With r2SCAN, we obtain for BaLu2Ge2O8 in R-3 an atomic volume of 13 Å³/atom.
Calculations on KEu₂Mg₄Ge₄ in Immm with r2SCAN yield an atomic volume of 24 Å³/atom.
With r²SCAN+rVV10, we obtain for ZrNbTe₂I₂ in Imm2 an atomic volume of 31 Å³/atom.
With r2SCAN, we obtain for TiBe2 in Fd-3m an atomic volume of 11 Å³/atom.
Calculations on BaPb₂I₆ in R3̄ with vdW-DF-cx yield an atomic volume of 45 Å³/atom.
Calculations on ZrCo3Ni2 in P6/mmm with PBE yield an atomic volume of 13 Å³/atom.
Calculations on MgMoB₄ in P6/mmm with r2SCAN yield an atomic volume of 9 Å³/atom.
Calculations on Fe₂As₂O₇ in C2 with r²SCAN+U yield an atomic volume of 12 Å³/atom.
Calculations on GaRuO₄ in P2/c with r2SCAN yield an atomic volume of 10 Å³/atom.
With r2SCAN, we obtain for La₄Ag₆O₄Se₅ in I4/mmm an atomic volume of 20 Å³/atom.
Calculations on MoNi₉ in P1̄ with PBE yield an atomic volume of 11 Å³/atom.
Calculations on BaMg2Sb2 in P-3m1 with HSE06 yield an atomic volume of 32 Å³/atom. Experiment gives it a volume of 31.92 Å³/atom (diffraction).
With r²SCAN+U, we obtain for Na3Fe2O5 in P1 an atomic volume of 11 Å³/atom.
Calculations on YMgMn4 in F-43m with r2SCAN yield an atomic volume of 19 Å³/atom.
With r²SCAN+rVV10, we obtain for Tl2HgF4 in Cmmm an atomic volume of 22 Å³/atom.
Calculations on K₂TlSn₃As₃ in P3m1 with r2SCAN yield an atomic volume of 31 Å³/atom.